Simulation summary

monoclinic NbTaSnO6 in Cm, +1% (001) biaxial strain / r²SCAN (remark: without LO-TO splitting) / ω_max(Γ) 844 1/cm
Ti2Ag2InGa in P-6m2 / GGA-PBEsol (remark: without LO-TO splitting) / ω_max(Γ) 221 1/cm
hexagonal AgZrSi in P-6m2 / PET-OMAD-S (machine-learned potential) (remark: without LO-TO splitting) / ω_max(Γ) 342 1/cm
tetragonal AuNiCaSi2 in I-4m2 / r²SCAN (remark: without LO-TO splitting) / ω_max(Γ) 400 1/cm
trigonal InAl2AsBi2 in P3m1, lattice fixed to that of InAl2AsSb2 / r²SCAN (remark: without LO-TO splitting) / ω_max(Γ) 327 1/cm
trigonal Sb2Al2N3P in P3m1 / r²SCAN (remark: without LO-TO splitting) / ω_max(Γ) 790 1/cm
trigonal Zn2Pt2LaMg in P-3m1 / vdW-DF2 (remark: without LO-TO splitting) / ω_max(Γ) 196 1/cm
tetragonal GaAlPBi in P-4m2 / PET-OMAD-S (machine-learned potential) (remark: without LO-TO splitting) / ω_max(Γ) 371 1/cm
Nb4InAlC2 in P-6m2 / MACE-MPA-0 (machine-learned potential) (remark: without LO-TO splitting) / ω_max(Γ) 529 1/cm
rhombohedral Ga5InSb6 in R3, +1% (0001) biaxial strain / PET-OMAD-S (machine-learned potential) (remark: without LO-TO splitting) / ω_max(Γ) 207 1/cm
cubic AlCu2Mn in Fm-3m, lattice fixed to that of MnNi2Al / LDA (remark: without LO-TO splitting) / ω_max(Γ) 337 1/cm
orthorhombic Ti3Ge2Si4 in C222 / SevenNet-l3i5 (machine-learned potential) (remark: without LO-TO splitting) / ω_max(Γ) 376 1/cm
monoclinic AlInS2 in C2/m / GGA-PBEsol (remark: without LO-TO splitting) / ω_max(Γ) 520 1/cm
hexagonal cobalt(II) sulfide in P63/mmc, lattice fixed to that of TaS / r²SCAN (remark: without LO-TO splitting) / ω_max(Γ) 234 1/cm
cubic AlPt3 in Fm-3m, lattice fixed to that of Cu3Al / GGA-PBEsol (remark: without LO-TO splitting) / ω_max(Γ) 360 1/cm
tetragonal GaCuBr4 in I-4 / PET-OMAD-S+D3(BJ) (machine-learned potential) (remark: without LO-TO splitting) / ω_max(Γ) 260 1/cm
tetragonal Sr2Ca2SbBiO in I4mm, uniaxial strain ∥ [001]: +2%, transverse dimensions constant / r²SCAN (remark: without LO-TO splitting) / ω_max(Γ) 294 1/cm
Ti4Pt in R-3m / GGA-PBEsol (remark: without LO-TO splitting) / ω_max(Γ) 260 1/cm
tetragonal AlMn2Ge in I4mm / HSE (remark: without LO-TO splitting) / ω_max(Γ) 478 1/cm
tetragonal Ga4P2AsSb in I-4 / PET-OMAD-S (machine-learned potential) (remark: without LO-TO splitting) / ω_max(Γ) 355 1/cm
Y3B2 in R-3m / HSE06+D3(BJ) (remark: without LO-TO splitting) / ω_max(Γ) 500 1/cm
orthorhombic AlGaNP in Pmc21 / r²SCAN (remark: without LO-TO splitting) / ω_max(Γ) 707 1/cm
rhombohedral KI2 in R-3m / GGA-PBEsol (remark: without LO-TO splitting) / ω_max(Γ) 161 1/cm
La7In in Fm-3m / r²SCAN (remark: without LO-TO splitting) / ω_max(Γ) 90 1/cm
Ta5Rh in Cmmm / GGA-PBEsol (remark: without LO-TO splitting) / ω_max(Γ) 193 1/cm
orthorhombic TlLiNa2I4 in Cmmm / GGA-PBEsol (remark: without LO-TO splitting) / ω_max(Γ) 200 1/cm
Co2C in Pnnm, -2.25% biaxial strain in the (001) plane, other dimensions held / r²SCAN (remark: without LO-TO splitting) / ω_max(Γ) 746 1/cm
CdGeAsSb in Cc, on the lattice of CdSnAsSb / SevenNet-0 (machine-learned potential) (remark: without LO-TO splitting) / ω_max(Γ) 179 1/cm
AgCuPbSiTe4 in I-4 / PET-OMat-S (machine-learned potential) (remark: without LO-TO splitting) / ω_max(Γ) 325 1/cm
BC8 silicon, -3% (001) biaxial strain / GGA-PBEsol (remark: without LO-TO splitting) / ω_max(Γ) 496 1/cm [expt.: unstrained Si (diamond cubic, Fd-3m): highest zone-centre phonon 520.4 cm⁻¹ (Raman spectroscopy)]
orthorhombic AlGa4Sb5 in Imm2 / PET-OMat-S (machine-learned potential) (remark: without LO-TO splitting) / ω_max(Γ) 308 1/cm
tetragonal FeW5 in P4/mmm / EAM (force field) (remark: without LO-TO splitting) / ω_max(Γ) 228 1/cm